Calculated properties

Calculations on AlNb4V3O16 (space group Pmm2) with r2SCAN+U yield a density of 5.13 g/cm³ and an energy above competing phases of 23 meV/atom.
Calculations on Na2LiSrCa2Mg3Sb2PTe3 (space group Cm) with r2SCANh yield a net magnetic moment of 0.0 μB per atom.
With r2SCAN+U, we obtain for double perovskite strontium copper tellurate a largest atomic moment of 0.73 μB, a magnetisation of 0.00 T and a lead of parallel spins over the best other order of -3 meV per magnetic atom. Experiment gives it an ordered moment of 0.69 μB (tetragonal double perovskite, powder, for Cu, 1.5 K, neutron diffraction).
With MPB, on r2SCAN with the gap of HSE06, we obtain for CuGaGeSiAs2P2 (space group P1) a least pitch of two waveguides at 1550 nm of 957 nm.
With r2SCAN+rVV10, we obtain for MgSb (space group Pbca) a density of 4.31 g/cm³, an energy above competing phases of 43 meV/atom and a cohesive energy of 2.66 eV/atom.
Calculations on the (10-11) face of ordered Zr0.25Ti0.75 (space group P6/mmm) with r2SCAN meta-GGA yield a work function of 3.7 eV.
Calculations on NiAlGe (space group F-43m) with r2SCAN meta-GGA yield a net magnetic moment of 0.0 μB per atom.
Calculations on Ag2Sn2Te3 (space group R-3m) with HSE06+D3 yield a volume of 27 Å³ per atom.